Calculated properties

DFT-r2SCAN gives ScAlN₂ (R3̄m, No. 166) (+2% uniaxial strain along [11-20]) (remark: without LO-TO splitting) a maximum zone-center phonon frequency (no LO-TO splitting) of 695 cm-1.
DFT-PBE gives TaSTe (F-43m) (on the lattice of ReSTe) (remark: without LO-TO splitting) a maximum zone-center phonon frequency (no LO-TO splitting) of 393 cm-1.
DFT-PBEsol gives Al₅C₃N (P6₃/mmc, No. 194) (+1% uniaxial strain along [0001]) (remark: without LO-TO splitting) a maximum zone-center phonon frequency (no LO-TO splitting) of 814 cm-1. Experiment gives unstrained Al5C3N (P63mc) a highest zone-centre phonon of 855 cm⁻¹ (powder, Raman backscattering).
GFN1-xTB (tight binding) gives Ga₄AlN₅ (Cm, No. 8) (remark: without LO-TO splitting) a maximum zone-center phonon frequency (no LO-TO splitting) of 514 cm-1.
DFT-PBEsol gives potassium iodide (Fm3̄m, No. 225) (-0.5% uniaxial strain along [110]) (remark: without LO-TO splitting) a maximum zone-center phonon frequency (no LO-TO splitting) of 100 cm-1. When KI (Fm-3m) is measured, the highest zone-centre phonon is 101 cm⁻¹ (film, far-infrared transmission).
DFT-PBE predicts that wurtzite zinc telluride (remark: without LO-TO splitting) has a maximum zone-center phonon frequency (no LO-TO splitting) of 171 cm-1. In experiments on ZnTe (zinc blende, F-43m), the highest zone-centre phonon is 177 cm⁻¹ (single crystal, 300 K, off-resonance Raman).
PET-OMat-S (machine-learned potential) predicts that In2Fe2CSe (P4mm) (remark: without LO-TO splitting) has a maximum zone-center phonon frequency (no LO-TO splitting) of 604 cm-1.
PET-OMat-S (machine-learned potential) gives trigonal tellurium (remark: without LO-TO splitting) a maximum zone-center phonon frequency (no LO-TO splitting) of 134 cm-1. As measured, Te (P3221) has a highest zone-centre phonon of 144 cm⁻¹ (crystalline tellurium (helical chains), Raman spectroscopy).
MACE-MPA-0 (machine-learned potential) gives Sr₂HfRuO₆ (C2/m, No. 12) (remark: without LO-TO splitting) a maximum zone-center phonon frequency (no LO-TO splitting) of 727 cm-1.
Stillinger-Weber (force field) gives a 2D sheet of molybdenum disulfide (remark: without LO-TO splitting) a maximum zone-center phonon frequency (no LO-TO splitting) of 506 cm-1.
SevenNet-0 (machine-learned potential) gives ZrSi4Ge5 (Imm2) (remark: without LO-TO splitting) a maximum zone-center phonon frequency (no LO-TO splitting) of 404 cm-1.
DFT-PBEsol predicts that TiAlN₂ (P4/mmm, No. 123) (remark: without LO-TO splitting) has a maximum zone-center phonon frequency (no LO-TO splitting) of 602 cm-1.
PET-MAD-S 1.6 (machine-learned potential) predicts that Sr₆GeN₂S (P4/mmm, No. 123) (remark: without LO-TO splitting) has a maximum zone-center phonon frequency (no LO-TO splitting) of 456 cm-1.
DFT-PBEsol predicts that ScPb₂TaO₆ (Amm2, No. 38) (+3.6% biaxial strain in the (010) plane, other dimensions held) (remark: without LO-TO splitting) has a maximum zone-center phonon frequency (no LO-TO splitting) of 671 cm-1. In the lab, unstrained ScPb2TaO6 (Fm-3m) shows a highest zone-centre phonon of 830 cm⁻¹ (Raman scattering).
DFT (LDA) predicts that Cs₄SnS₄ (P4̄3m, No. 215) (remark: without LO-TO splitting) has a maximum zone-center phonon frequency (no LO-TO splitting) of 331 cm-1.
PET-OMat-S (machine-learned potential) predicts that Cu₂TlSe₂ (I4/mmm, No. 139) (remark: without LO-TO splitting) has a maximum zone-center phonon frequency (no LO-TO splitting) of 182 cm-1.
PET-MAD-S 1.6 (machine-learned potential) predicts that K₂TaBiO₆ (P4/mmm, No. 123) (remark: without LO-TO splitting) has a maximum zone-center phonon frequency (no LO-TO splitting) of 766 cm-1.
DFT-PBEsol gives Cs₂PtC₂ (P3̄m1, No. 164) (+1.5% uniaxial strain along [0001]) (remark: without LO-TO splitting) a maximum zone-center phonon frequency (no LO-TO splitting) of 1757 cm-1. Experiment gives unstrained Cs2PtC2 (P-3m1) a highest zone-centre phonon of 1835 cm⁻¹ (powder, Raman).
DFT-r2SCAN gives rhombohedral bismuth ferrite (at 2.5 GPa) (remark: without LO-TO splitting) a maximum zone-center phonon frequency (no LO-TO splitting) of 642 cm-1. Experimentally, BiFeO3 (R3c) at ambient pressure has a highest zone-centre phonon of 598.84 cm⁻¹ (E mode, highest Raman-active mode).
MACE-MPA-0 (machine-learned potential) gives TaMoN₂ (Imm2, No. 44) (remark: without LO-TO splitting) a maximum zone-center phonon frequency (no LO-TO splitting) of 530 cm-1.
DFT-PBEsol predicts that silver aluminum sulfide (P3m1, No. 156) (+1% uniaxial strain along [1-100]) (remark: without LO-TO splitting) has a maximum zone-center phonon frequency (no LO-TO splitting) of 442 cm-1.
MACE-MPA-0 (machine-learned potential) gives Ga3AlAs3Sb (Cm) (remark: without LO-TO splitting) a maximum zone-center phonon frequency (no LO-TO splitting) of 318 cm-1.
MACE-MPA-0+D3(BJ) (machine-learned potential) predicts that Cu₂InGaO₄ (P3̄m1, No. 164) (remark: without LO-TO splitting) has a maximum zone-center phonon frequency (no LO-TO splitting) of 679 cm-1.
GFN1-xTB (tight binding) gives hcp Pd (P63/mmc) (remark: without LO-TO splitting) a maximum zone-center phonon frequency (no LO-TO splitting) of 181 cm-1.
PET-OMAD-S (machine-learned potential) gives GaNbC₂ (P6₃mc, No. 186) (remark: without LO-TO splitting) a maximum zone-center phonon frequency (no LO-TO splitting) of 769 cm-1.
DFT-PBE predicts that Cd₂HgSe₃ (I4̄m2, No. 119) (remark: without LO-TO splitting) has a maximum zone-center phonon frequency (no LO-TO splitting) of 187 cm-1.
DFT-PBEsol predicts that Tl₂CdGeTe₄ (I4̄2m, No. 121) (+2% uniaxial strain along [001], other dimensions held) (remark: without LO-TO splitting) has a maximum zone-center phonon frequency (no LO-TO splitting) of 213 cm-1.
MACE-MPA-0+D3(BJ) (machine-learned potential) gives AgInPt₃O₈ (R3m, No. 160) (remark: without LO-TO splitting) a maximum zone-center phonon frequency (no LO-TO splitting) of 559 cm-1.
DFT (LDA) predicts that Mg₂ZnO₃ (P3̄m1, No. 164) (remark: without LO-TO splitting) has a maximum zone-center phonon frequency (no LO-TO splitting) of 634 cm-1.
PBE+D3(BJ) gives SnSi₃C₄ (Pmm2, No. 25) (remark: without LO-TO splitting) a maximum zone-center phonon frequency (no LO-TO splitting) of 857 cm-1.
EAM (force field) gives CoAl₇ (P6̄m2, No. 187) (remark: doubtful: it relaxed to a cell whose proportions differ from the given one's by over 8%; without LO-TO splitting) a maximum zone-center phonon frequency (no LO-TO splitting) of 299 cm-1.
DFT-PBEsol gives rock-salt LuS (Fm-3m) (remark: without LO-TO splitting) a maximum zone-center phonon frequency (no LO-TO splitting) of 293 cm-1.